DFT results

Task: estimate the HSE06+D3(BJ) result for InGaS3 (Cmc21) (-1% [100] uniaxial strain).
Answer: calculated smallest direct gap 3.049 eV, energy relative to the unstrained cell 0.723 meV/atom and uniaxial stress, positive in tension -1.085 GPa
Experiment gives unstrained InGaS3 (P61) a band gap of 2.73 eV (imaging spectroscopic ellipsometry).

Q: What does Stillinger-Weber (force field) give for CdZn4SSe4 (I-4m2)?
A: The bulk modulus is 67 GPa.

Task: estimate the DFT-PBEsol result for Ge3Si11 (R3m).
Answer: formation energy 0.01 eV per atom

Q: What does DFT-r2SCAN give for Be2CdPbSe4 (I-4)?
A: The volume is 23.8 Å³ per atom.

Task: estimate the DFT-HSE06 result for LiAuC2 (P-6m2).
Answer: calculated smallest direct gap 2.631 eV

Task: estimate the DFT-r2SCAN result for B3 zinc oxide.
Answer: mean lattice thermal conductivity at 300 K 55.36 W/(m K) and mean lattice thermal conductivity at 300 K with a single isotope of each element 62.14 W/(m K)
Experimentally, ZnO (wurtzite, P63mc) has a thermal conductivity of 0.54 W/(cm K) (approximate value).

Q: What does DFT-r2SCAN give for Ag10PtAu (Fmmm) (remark: without LO-TO splitting)?
A: The highest zone-center phonon is 167 cm⁻¹.

Task: estimate the DFT-r2SCAN result for MgCu2Al3 (P4/mmm).
Answer: density of states within about 0.2 eV of the Fermi level 0.281 states/eV per atom, Drude plasma energy (mean over directions) 7.491 eV, Drude plasma energy (in the basal plane) 7.846 eV, Drude plasma energy (along c) 6.726 eV, resistivity times mean free path, ρλ (mean over directions) 9.855 10⁻¹⁶ Ω m² and resistivity times mean free path, ρλ (in the basal plane) 9.057 10⁻¹⁶ Ω m²

Task: estimate the DFT-r2SCAN result for La3TaO7 (Cmcm) (on the lattice of Y3TaO7).
Answer: static dielectric constant 19.9

Task: estimate the DFT-PBEsol result for potassium trichloride (KCl3) (R-3m).
Answer: highest zone-centre vibration of the computed cell 274.9 cm⁻¹

Q: What does EAM (force field) give for Au4Al3 (I4/mmm) (remark: doubtful: it relaxed to a cell whose proportions differ from the given one's by over 8%; without LO-TO splitting)?
A: The highest zone-center phonon is 217 cm⁻¹.

Task: estimate the vdW-DF-cx result for Au2SnTe3 (Cmc21) (remark: doubtful: the cells may differ in a second way, such as a distortion that only some of them made, so their differences needn't come from the stated change).
Answer: volume 33.2 Å³ per atom

Q: What does PET-OMAD-S (machine-learned potential) give for Ti2GaN (R3m)?
A: The bulk modulus is 147 GPa.
Measurements on Ti2GaN (hexagonal) find a bulk modulus of 189 GPa (from compression to about 50 GPa).

Q: What does DFT-PBEsol give for Mg2CdN2 (I4/mmm)?
A: The density of states within about 0.2 eV of the Fermi level is 0.231 states/eV per atom.

Task: estimate the DFT-r2SCAN result for Ba2CuZn (R3m).
Answer: density of states within about 0.2 eV of the Fermi level 0.862 states/eV per atom, mean Fermi velocity 3.753 10⁵ m/s, Drude plasma energy (mean over directions) 3.496 eV, Drude plasma energy (in the basal plane) 3.712 eV, Drude plasma energy (along c) 3.021 eV and resistivity times mean free path, ρλ (mean over directions) 18.97 10⁻¹⁶ Ω m²

Q: What does PET-MAD-S 1.6 (machine-learned potential) give for Ag2Cu2TiTe4 (I-42m) (-0.75% biaxial strain in the (001) plane)?
A: The energy relative to the unstrained cell is 0.553 meV/atom and the mean in-plane stress, positive in tension is -0.446 GPa.